DFT results

Experimentally, MgS (Fm-3m) has a cohesive energy of 4.04 eV per atom (with the zero-point energy taken out). Experimentally, MgS (cubic, Fm-3m) has a density of 2.68 g/cm³ (theoretical density). When MgS (Cmcm) is calculated with r2SCAN, the calculated density is 2.52 g/cm3, the signed distance to the hull of all other phases (positive above) is 45 meV atom⁻¹ and the cohesive energy E_c is 3.96 eV/atom.
We ran HSE06 on Cs3Pb3Bi (P-1, triclinic) and found that its computed electronic band gap is 1.05 eV.
When Li7CuGe2 (R-3m) is calculated with PBE, the ΔE_f is -0.30 eV/atom.
When LaNi2Zn (Pnma, orthorhombic) is calculated with PBE, the bulk modulus B_0 is 78 GPa.